{"compound": "emplectite (CuBiS2)", "method": "r2SCAN+rVV10", "volume [Å³/atom]": 21.6, "experiment": "volume 21.81 Å³/atom (diffraction)"}
{"compound": "MoTa2SnSe3S3", "space_group": "P-1, no. 2", "method": "r2SCAN meta-GGA", "volume [Å³/atom]": 21.9}
{"compound": "Pt2PdP6", "space_group": "P21/c, no. 14", "method": "r2SCAN+rVV10", "volume [Å³/atom]": 15.6}
{"compound": "K5OCl", "space_group": "C2/c, no. 15", "method": "r2SCAN+rVV10", "volume [Å³/atom]": 38.5}
{"compound": "CaTaN2", "space_group": "R-3m", "method": "GGA-PBEsol", "volume [Å³/atom]": 11.8}
{"compound": "FeCoLi2O4", "space_group": "P2/m, no. 10", "method": "r2SCAN+U", "volume [Å³/atom]": 8.6}
{"compound": "NbTeS4", "space_group": "P-1, no. 2", "method": "vdW-DF3-opt2", "volume [Å³/atom]": 23.2}
{"compound": "MgCa", "space_group": "Pm-3m, no. 221", "method": "GGA-PBEsol", "volume [Å³/atom]": 30.2}
{"compound": "RbNaCaI3Br", "space_group": "Pnma", "method": "r2SCAN meta-GGA", "volume [Å³/atom]": 39.0}
{"compound": "Co3Si2P4", "space_group": "P21/c, no. 14", "method": "r2SCAN meta-GGA", "volume [Å³/atom]": 12.9}
{"compound": "AuSi2P3", "space_group": "Cc, no. 9", "method": "HSEsol", "volume [Å³/atom]": 18.7}
{"compound": "Pt2Al2GeO6H", "space_group": "P3m1, no. 156", "method": "r2SCAN+D4", "volume [Å³/atom]": 10.1}
{"compound": "Sc3LuLi4C2O4", "space_group": "R-3m, no. 166", "method": "r2SCAN meta-GGA", "volume [Å³/atom]": 10.7}
{"compound": "W2V2O11", "space_group": "P-1, no. 2", "method": "r2SCAN+U", "volume [Å³/atom]": 13.0}
{"compound": "Zr2MoN2", "space_group": "P4/nmm", "method": "GGA-PBEsol", "volume [Å³/atom]": 12.6}
{"compound": "AgMgP", "space_group": "F-43m, no. 216", "method": "r2SCAN meta-GGA", "volume [Å³/atom]": 18.9}
{"compound": "Ti4SiN3", "space_group": "R-3m, no. 166", "method": "r2SCAN meta-GGA", "volume [Å³/atom]": 10.9}
{"compound": "AlSiB3N3Te", "space_group": "P-3, no. 147", "method": "r2SCAN meta-GGA", "volume [Å³/atom]": 16.8}
{"compound": "VTaCu4Li2S8", "space_group": "P-42m, no. 111", "method": "HSE06 hybrid DFT", "volume [Å³/atom]": 22.9}
{"compound": "Ni10Sm4As7", "space_group": "P-6, no. 174", "method": "r2SCAN+rVV10", "volume [Å³/atom]": 15.4}
{"compound": "Cd3Cu9GeSb3S13", "space_group": "R3, no. 146", "method": "HSE06 hybrid DFT", "volume [Å³/atom]": 20.6}
{"compound": "TaAlGaCsO6", "space_group": "I41/a, no. 88", "method": "HSE06 hybrid DFT", "volume [Å³/atom]": 19.6}
{"compound": "LiTa2N3", "space_group": "P63/mcm", "method": "r2SCAN meta-GGA", "volume [Å³/atom]": 10.1}
{"compound": "Fe2MgF6", "space_group": "Pnnm, no. 58", "method": "r2SCAN+U", "volume [Å³/atom]": 12.4}